O8 Ti1 Zr3 (space group I-42m), +1.6% biaxial strain parallel to (001), zero out-of-plane strain by r2SCAN → electron effective mass 2.61 m_e
Cd4 Mg1 S4 Te1 (space group I-4m2) by r2SCAN → volume 26.6 Å³/atom
O4 Ti2 Zn1 (space group Cmcm) by PBEsol+DMFT → theoretical band gap 0.00 eV
Ag1 Al4 Co1 Rh2 (space group R-3m) by PBEsol → density of states within about 0.2 eV of the Fermi level 0.525 states/eV per atom, elastic constant C11 276.8 GPa, elastic constant C12 149.7 GPa, elastic constant C13 113.3 GPa, elastic constant C33 272.0 GPa, elastic constant C44 30.60 GPa
silver chromium thiophosphate (AgCrP2S6) (space group P2/c), -2.4% [001] uniaxial strain by rev-vdW-DF2 (remark: not the ground state) → volume 19.8 Å³/atom [lab value: unstrained AgCrP2S6 (P2/c): volume = 20.32 Å³/atom (diffraction)]
Cd2 Hg1 S2 Se1 (space group Imm2) by PBEsol (remark: doubtful: the gap is so narrow that the bands may be inverted) → hole mass (harmonic mean over directions) 0.082 m_e
TaSe2 (space group P42/mnm) by r2SCAN → density of states within about 0.2 eV of the Fermi level 0.481 states/eV per atom
C6H6IP (space group P21/m), at 2 gigapascals by HSE06+BSE → binding energy of the lowest direct exciton 1.034 eV, energy of the lowest bright exciton 2.819 eV
B6N5Sb (space group Cm) by PET-OMAD-S (machine-learned potential) → formation energy -0.60 eV/atom
Al5 As3 Se3 (space group Pmm2) by HSE06 → theoretical smallest direct gap 2.114 eV, hole mass (harmonic mean over directions) 0.965 m_e
Ni3 Ru1 (space group Pm-3m) by PET-OMat-S (machine-learned potential) → bulk modulus 206 GPa
Ge2 La3 Ni2 (space group Immm) by PET-OMat-S (machine-learned potential) (remark: without LO-TO splitting) → highest zone-center phonon 208 cm-1
Fe3 Mn1 Pd1 Pt1 (space group Pmm2) by PET-OMat-S (machine-learned potential) (remark: doubtful: the cell is unstable against strain in DFT) → shear modulus (Hill average) 90.40 GPa, Young's modulus (Hill average) 242.4 GPa, Poisson's ratio (Hill average) 0.341, longitudinal speed of sound in a polycrystal 5.730 km/s, transverse speed of sound in a polycrystal 2.816 km/s, elastic Debye temperature 403.3 K
Cr3 Fe2 O12 (space group P21/c), same cell size and shape as Fe2Se3O12 by r2SCAN → largest spin moment on one atom 3.956 μB
HfTaMn2 (space group Fm-3m) by r2SCAN → magnetic moment 0.13 μB/atom
zirconium germanate (ZrGeO4) (space group P21/c) by r2SCAN → mean distance from the Zr site to its 6 nearest neighbours 2.095 Å